{"formula": "orthorhombic Ga", "sg": "Cmcm", "xc": "r2SCAN", "remark": "the lattice has imaginary phonons at 295 K in one or more functionals", "lattice parameter a [Å]": 2.740, "lattice constant b [Å]": 7.9347, "c-axis length [Å]": 3.3382, "experiment": "a = 2.9, b = 8.13, c = 3.17 Å (257 K, diffraction, on the paper's own axes)"}